First-principles data

Calculations on Cu3Au-type MnNi₃ with GGA-PBEsol yield a C12 of 161.6 GPa, a C44 of 150.8 GPa, a maximum atom-resolved spin moment of 2.969 μ_B, a Poisson's ratio (Hill) of 0.275, a polycrystalline longitudinal sound velocity of 6.284 km s⁻¹ and a transverse wave speed c_T in a polycrystalline solid of 3.499 km s⁻¹. In the lab, it shows an ordered moment of 3.18 μB (for Mn, ordered alloy, average Mn moment). Calculations on fcc cobalt with GGA-PBE yield a C12 of 164.8 GPa, a C44 of 139.6 GPa, a maximum atom-resolved spin moment of 1.678 μ_B, a Poisson's ratio (Hill) of 0.292, a polycrystalline longitudinal sound velocity of 6.112 km s⁻¹ and a transverse wave speed c_T in a polycrystalline solid of 3.314 km s⁻¹. In the lab, Co (Fm-3m) shows a C12 of 160 GPa (298 K), a C44 of 92 GPa (298 K) and a Poisson's ratio of 0.337 (β (fcc), 298 K). In the lab, Co (cubic close-packed (fcc), nanocrystalline, Fm-3m) shows an ordered moment of 1.8 μB (film, 21.6 nm, for Co, 300 K, SQUID magnetometry). In the lab, Co (hcp, P63/mmc) shows a longitudinal speed of sound of 5730 m/s (293 K) and a transverse speed of sound of 3037 m/s, or 3.037 km/s (polycrystal). With LDA, we obtain for Co3Fe [Pm-3m] (remark: not the ground state) a C12 of 122.1 GPa, a C44 of 216.1 GPa, a maximum atom-resolved spin moment of 1.439 μ_B, a Poisson's ratio (Hill) of 0.172, a polycrystalline longitudinal sound velocity of 6.315 km s⁻¹ and a transverse wave speed c_T in a polycrystalline solid of 3.974 km s⁻¹. With r²SCAN, we obtain for awaruite (FeNi₃) a C12 of 167.7 GPa, a C44 of 142.3 GPa, a maximum atom-resolved spin moment of 3.163 μ_B, a Poisson's ratio (Hill) of 0.288, a polycrystalline longitudinal sound velocity of 6.280 km s⁻¹ and a transverse wave speed c_T in a polycrystalline solid of 3.425 km s⁻¹. Measurements on FeNi3 (Pm-3m) find a C12 of 148 GPa (298 K), a C44 of 123 GPa (rectangular parallelepiped resonance) and an ordered moment of 2.75 μB (for Fe, neutron diffraction). Calculations on WCo [P-6m2] (on the lattice of WRu) with GGA-PBEsol yield a C12 of 240.5 GPa, a C13 of 69.40 GPa, a C33 of 285.8 GPa, a C44 of 68.91 GPa, a maximum atom-resolved spin moment of 0.808 μ_B and a Poisson's ratio (Hill) of 0.418. With GGA-PBEsol, we obtain for L12 Fe₃Pt a C12 of 181.9 GPa, a C44 of 100.4 GPa and a maximum atom-resolved spin moment of 2.689 μ_B. In experiments on it, the ordered moment is 2.7 μB (ordered fcc, for Fe). Calculations on rutile hafnium oxide with r²SCAN (remark: doubtful) yield a C12 of 200.0 GPa. Calculations on Ni [Fm-3m] with RPBE yield a C12 of 141.2 GPa, a C44 of 122.3 GPa, a maximum atom-resolved spin moment of 0.716 μ_B, a Poisson's ratio (Hill) of 0.284, a polycrystalline longitudinal sound velocity of 5.878 km s⁻¹ and a transverse wave speed c_T in a polycrystalline solid of 3.227 km s⁻¹. Experimentally, Ni (Fm-3m) has a C12 of 147.3 GPa (fcc), a C44 of 118.5 GPa (single crystal, 298 K, demagnetised), an ordered moment of 0.62 μB (for Ni, neutron scattering), a Poisson's ratio of 0.31 (fcc, 298 K), a longitudinal speed of sound of 6040 m/s (298 K) and a transverse speed of sound of 3105 m/s (fcc, polycrystal). Calculations on bcc iron with r²SCAN yield a C12 of 159.3 GPa, a C44 of 98.15 GPa, a maximum atom-resolved spin moment of 2.710 μ_B, a Poisson's ratio (Hill) of 0.341, a polycrystalline longitudinal sound velocity of 5.832 km s⁻¹ and a transverse wave speed c_T in a polycrystalline solid of 2.863 km s⁻¹. In the lab, it shows a C12 of 140 GPa (α, 298 K), a C44 of 118 GPa (bcc, single crystal, 298 K), an ordered moment of 2.175 μB (α, for Fe, 300 K, spin moment), a Poisson's ratio of 0.29 (polycrystal, 295 K), a longitudinal speed of sound of 5957 m/s (293 K, soft iron) and a transverse speed of sound of 3240 m/s (293 K). Calculations on MnFePtAl [F-43m, No. 216] with GGA-PBEsol yield a C12 of 183.2 GPa, a C44 of 132.3 GPa, a maximum atom-resolved spin moment of 2.896 μ_B, a Poisson's ratio (Hill) of 0.323, a polycrystalline longitudinal sound velocity of 5.475 km s⁻¹ and a transverse wave speed c_T in a polycrystalline solid of 2.799 km s⁻¹. Calculations on B2 cobalt monosilicide with r²SCAN yield a C12 of 172.8 GPa, a C44 of 99.53 GPa, a maximum atom-resolved spin moment of 0.943 μ_B, a Poisson's ratio (Hill) of 0.326, a polycrystalline longitudinal sound velocity of 6.981 km s⁻¹ and a transverse wave speed c_T in a polycrystalline solid of 3.546 km s⁻¹. Calculations on B2 CoAl [Pm-3m] (on the lattice of CoFe) with r2SCAN+rVV10 yield a C12 of 140.7 GPa, a C44 of 160.4 GPa, a maximum atom-resolved spin moment of 0.145 μ_B, a Poisson's ratio (Hill) of 0.244, a polycrystalline longitudinal sound velocity of 7.374 km s⁻¹ and a transverse wave speed c_T in a polycrystalline solid of 4.288 km s⁻¹. With GGA-PBEsol, we obtain for NaCl-type copper(I) chloride (remark: doubtful) a C12 of 68.06 GPa, a Poisson's ratio (Hill) of 0.435 and a polycrystalline longitudinal sound velocity of 4.120 km s⁻¹. Measurements on CuCl (zincblende, F-43m) find a Poisson's ratio of 0.396 (Hill average from single-crystal stiffnesses, ultrasonic pulse) and a longitudinal speed of sound of 3.512 km/s (Hill average from single-crystal stiffnesses, ultrasonic pulse). Calculations on cubic Heusler Ni₂MnGa with GGA-PBEsol yield a C12 of 177.0 GPa, a C44 of 124.7 GPa, a maximum atom-resolved spin moment of 3.276 μ_B and a Poisson's ratio (Hill) of 0.382. Measurements on Ni2MnGa (Fm-3m) find a C12 of 92 GPa (L2_1 austenite, single crystal, 300 K, near-stoichiometric, ultrasound), a C44 of 102 GPa (ultrasonic velocities at room temperature) and an ordered moment of 3.05 μB (for Mn, 220 K, powder neutron diffraction). With GGA-PBEsol, we obtain for TaCrC2 [R-3m] a C12 of 180.3 GPa, a C13 of 176.6 GPa, a C33 of 510.8 GPa, a C44 of 232.9 GPa and a maximum atom-resolved spin moment of 1.483 μ_B. With GGA-PBEsol, we obtain for CoAgAl2 [P4/mmm] a C12 of 79.77 GPa, a C13 of 115.4 GPa, a C33 of 152.8 GPa, a C44 of 78.21 GPa, a maximum atom-resolved spin moment of 0.503 μ_B and a Poisson's ratio (Hill) of 0.299.